Simulation summary

MgHf2Pt4Zn (R-3m), -1.2% uniaxial strain along [0001] by r²SCAN -> DOS within ~0.2 eV of EF 0.451 states/eV per atom, strain energy per atom 1.342 meV per atom, uniaxial normal stress (compression negative) -2.290 GPa
Rb2MgGeS4 (I-42m, tetragonal) by HSE -> average volume per atom 26.4 Å³/atom
InAl2C (P63/mmc, hexagonal) by GGA-PBEsol -> lowest optical phonon frequency at Γ (imaginary shown as negative) 42.42 cm-1
Ag2HgSiSe3Te (Cm), -1.5% biaxial strain in the (010) plane by HSE12s -> computed Eg 0.91 eV
Ti2W7 (P-3m1, trigonal), +3.6% uniaxial deformation along [1-100] by r²SCAN -> average volume per atom 16.0 Å³/atom
Hf2CSe (P63/mmc, hexagonal) by r²SCAN -> cell parameter a 3.430 Å, c-axis length 12.39 Å, mass per unit volume 11.79 g/cm³, average nearest-neighbor distance ⟨dNN⟩ 2.416 Å, minimum first-shell distance around Se 2.764 Å, first-shell Se bond distance (max.) 2.764 Å [measured: a = 3.42 Å (powder, 303 K, X-ray diffraction)]
As2SeTe2 (R-3m, rhombohedral) by rVV10 -> lowest optical phonon frequency at Γ (imaginary shown as negative) 38.44 cm-1
Hf3Br2Cl4 (P3m1), -2.25% biaxial strain in the (0001) plane by rev-vdW-DF2 -> average volume per atom 21.4 Å³/atom
Cr5Ge3C (P63/mcm), -3.6% uniaxial strain along [0001] by r²SCAN -> magnetization M 0.73 Bohr magnetons per atom
Sr3AsClBr2 (P4/mmm, tetragonal), (001) biaxial strain, ε = -0.5% by r²SCAN -> average volume per atom 33.8 Å³/atom
Nb2Mo3Ru3 (Cmmm) by PET-OMat-S (machine-learned potential) (remark: without LO-TO splitting) -> top zone-centre optical mode 234 cm-1
COTe (R3m, rhombohedral) by HSE06+D3 -> mass per unit volume 2.851 g/cm³, average nearest-neighbor distance ⟨dNN⟩ 1.413 Å, cell parameter a 7.055 Å, c-axis length 6.308 Å, first-shell ⟨d⟩ at the Te site 1.926 Å